DFT results

| crystal | space group | functional | calculated bandgap energy [eV] | measured |
|---|---|---|---|---|
| Mn$_3$O$_4$Zn | P2$_1$, monoclinic | r²SCAN | 0.60 | - |
| GeOSe$_2$Sr | P2$_1$2$_1$2$_1$, orthorhombic | HSE06+D3 | 3.42 | band gap 3.16 eV (UV-vis diffuse reflectance) |
| LTON (LaTiO$_2$N) | I2$_1$2$_1$2$_1$, orthorhombic | r²SCAN | 1.60 | - |
| dirhodium trioxide (Rh$_2$O$_3$) | C2/m, monoclinic | DD-r2SCANH with spin-orbit coupling | 2.03 | Rh2O3 (I, R-3c): band gap 1.4 eV |